DFT results

formula  space group  system  experimental value  method  remark  V/N [Å3/atom]
δ1-molybdenum mononitride  -  -  MoN (P63mc): volume = 10.01 Å³/atom (diffraction)  r2SCAN  -  10.1
CoNiInBi  Pmn21  -  -  r2SCAN  -  17.9
HfTiCo2B6  Amm2  1 + 1 superlattice  -  vdW-DF2  -  9.1
orthorhombic Cu2GeSe3  Imm2  -  Cu2GeSe3 (Cc): volume = 21.48 Å³/atom (293 K, diffraction)  PBEsol  -  21.2
magnesium oxide  -  -  volume = 9.35 Å³/atom (300 K, diffraction)  PBEsol+D3(BJ)  -  9.1
AgPtB  P-6m2  m/n superlattice, m = 2, n = 2  -  PET-OMat-S (machine-learned potential)  -  13.6
TaMnNi2  I4/mmm  -  -  PET-OMat-S (machine-learned potential)  -  12.6
ScAuCd  P4/mmm  -  -  r2SCAN  -  19.6
Zr8FeNiCo2  P422  m/n superlattice, m = 1, n = 1  -  EAM (force field)  doubtful: it relaxed to a cell whose proportions differ from the given one's by over 8%  18.0
CdHgRu4P2  Amm2  m/n superlattice, m = 1, n = 1  -  PET-OMat-S (machine-learned potential)  -  15.7
Sc2CoNiZn2  Pmma  m/n superlattice, m = 1, n = 1  -  PBEsol  -  14.4
VMoNi4  Pmmm  m/n superlattice, m = 1, n = 1  -  HSE06  -  11.5
TaW2  Fd-3m  -  -  MACE-MPA-0 (machine-learned potential)  -  17.4
NbMoN2  P63/mmc  -  -  vdW-DF  -  10.9
TiGeO4  I41/a  -  -  PBEsol  -  9.4
tin diselenide  I-42d  -  SnSe2 (P-3m1): volume = 25.64 Å³/atom (diffraction)  r2SCAN  -  32.4